{"compound": "ordered In0.5Al0.5P", "space_group": "P-4m2", "system": "-0.5% strain applied along the [001] axis", "method": "GGA-PBEsol", "lowest zone-centre optic mode frequency (negative when imaginary) [cm^-1]": 96.19, "mean electronic dielectric constant ε∞": 9.538}
{"compound": "CdS3Se3Sn3Zn2", "space_group": "P31m", "method": "PET-OMAD-S (machine-learned potential)", "lowest zone-centre optic mode frequency (negative when imaginary) [cm^-1]": 25.88}
{"compound": "Ga2InSb3", "space_group": "C2221", "method": "MACE-MPA-0 (machine-learned potential)", "lowest zone-centre optic mode frequency (negative when imaginary) [cm^-1]": 46.38}
{"compound": "Si3Ge5", "space_group": "P-43m", "system": "-1% biaxial strain in the (001) plane", "method": "Tersoff (force field)", "lowest zone-centre optic mode frequency (negative when imaginary) [cm^-1]": 168.4}
{"compound": "In2GaPAs2", "space_group": "Imm2", "system": "+1.5% biaxial strain in the (100) plane, other dimensions held", "method": "GGA-PBE", "lowest zone-centre optic mode frequency (negative when imaginary) [cm^-1]": 52.19}
{"compound": "CdMnTe2", "space_group": "R3m", "method": "PET-OMat-S (machine-learned potential)", "remark": "not the ground state", "lowest zone-centre optic mode frequency (negative when imaginary) [cm^-1]": 31.51}
{"compound": "half-Heusler yttrium palladium bismuthide", "method": "r²SCAN", "lowest zone-centre optic mode frequency (negative when imaginary) [cm^-1]": 128.4}
{"compound": "Ge2Sc2Te5", "space_group": "P-3m1", "system": "biaxial ε∥ = -2%, (0001) plane", "method": "DFT-LDA", "lowest zone-centre optic mode frequency (negative when imaginary) [cm^-1]": 39.48}
{"compound": "GaN5Sc3Y", "space_group": "I4mm", "method": "GGA-PBEsol", "lowest zone-centre optic mode frequency (negative when imaginary) [cm^-1]": -143.9}
{"compound": "In", "space_group": "I41/amd", "method": "vdW-DF-cx", "lowest zone-centre optic mode frequency (negative when imaginary) [cm^-1]": 17.00}
{"compound": "GeIr3Pd3Si2", "space_group": "P-6", "method": "MACE-MPA-0 (machine-learned potential)", "lowest zone-centre optic mode frequency (negative when imaginary) [cm^-1]": 69.73}
{"compound": "CaRu2ZrO6", "space_group": "R32", "method": "MACE-MPA-0 (machine-learned potential)", "lowest zone-centre optic mode frequency (negative when imaginary) [cm^-1]": -208.9}
{"compound": "ordered Sn0.5Si0.5O2", "space_group": "Cmmm", "system": "biaxial ε∥ = -0.75%, (001) plane", "method": "GGA-PBE", "lowest zone-centre optic mode frequency (negative when imaginary) [cm^-1]": 138.1, "mean electronic dielectric constant ε∞": 4.117}
{"compound": "Ba2CoNiTe4", "space_group": "P4mm", "method": "SevenNet-l3i5 (machine-learned potential)", "lowest zone-centre optic mode frequency (negative when imaginary) [cm^-1]": 24.35}
{"compound": "CdCO3 (cadmium(II) carbonate)", "space_group": "R-3c", "system": "lattice parameters set to ZnCO3 values", "method": "GGA-PBE", "lowest zone-centre optic mode frequency (negative when imaginary) [cm^-1]": -116.2, "mean electronic dielectric constant ε∞": 3.405, "long-wavelength index of refraction (isotropic average)": 1.845, "optical birefringence (extraordinary minus ordinary)": -0.242, "lab value": "unstrained CdCO3 (R-3c): refractive index = 1.605 (at 589 nm, along c, tabulated mineral optical data)"}
{"compound": "HfO9Pb3Ti2", "space_group": "Cm", "method": "MACE-MPA-0+D3(BJ) (machine-learned potential)", "lowest zone-centre optic mode frequency (negative when imaginary) [cm^-1]": 30.93}
{"compound": "WS2 (tungsten disulphide)", "system": "atomically thin sheet, both in-plane lattice constants changed by -1%", "method": "GFN1-xTB (tight binding)", "lowest zone-centre optic mode frequency (negative when imaginary) [cm^-1]": 311.6}
{"compound": "Co3Cu5Ru2", "space_group": "P-6m2", "method": "PET-OMat-S (machine-learned potential)", "lowest zone-centre optic mode frequency (negative when imaginary) [cm^-1]": 39.11}
{"compound": "O8Sr3Tc2", "space_group": "R-3m", "method": "PET-OMat-S (machine-learned potential)", "lowest zone-centre optic mode frequency (negative when imaginary) [cm^-1]": -109.7}
{"compound": "Ca6CoO12PdTi2", "space_group": "R32", "method": "SevenNet-l3i5 (machine-learned potential)", "lowest zone-centre optic mode frequency (negative when imaginary) [cm^-1]": -126.5}
{"compound": "Ca2Cl2O2Zn", "space_group": "I4/mmm", "system": "at 5 GPa", "method": "PBEsol+D3", "lowest zone-centre optic mode frequency (negative when imaginary) [cm^-1]": 119.0}
{"compound": "CdSTe4", "space_group": "Pmn21", "method": "SevenNet-0 (machine-learned potential)", "remark": "doubtful: it relaxed to a cell whose proportions differ from the given one's by over 8%", "lowest zone-centre optic mode frequency (negative when imaginary) [cm^-1]": -80.31}
{"compound": "CoPd", "space_group": "P-6m2", "system": "-1.5% strain applied along the [0001] axis", "method": "MACE-MPA-0 (machine-learned potential)", "lowest zone-centre optic mode frequency (negative when imaginary) [cm^-1]": 132.1}
{"compound": "CsCl-type ruthenium monoaluminide", "system": "biaxial ε∥ = -1.5%, (111) plane", "method": "GGA-PBEsol", "lowest zone-centre optic mode frequency (negative when imaginary) [cm^-1]": 312.3}